How well do first-principles methods describe Rb3ScCl6 (Fm-3m)?

Volume: calculated: SCAN 33.55 Å³/atom; PET-OMat-S (machine-learned potential) 35.14 Å³/atom; r²SCAN 33.89 Å³/atom; AM05 34.69 Å³/atom; BLYP 35.29 Å³/atom; GGA-PBEsol 33.06 Å³/atom; r2SCAN+rVV10 32.98 Å³/atom | expt.: 30.52 Å³/atom (293 K, diffraction)
Lattice constant a: calculated: r²SCAN 11.07 Å | expt.: 10.687 Å (293 K, diffraction)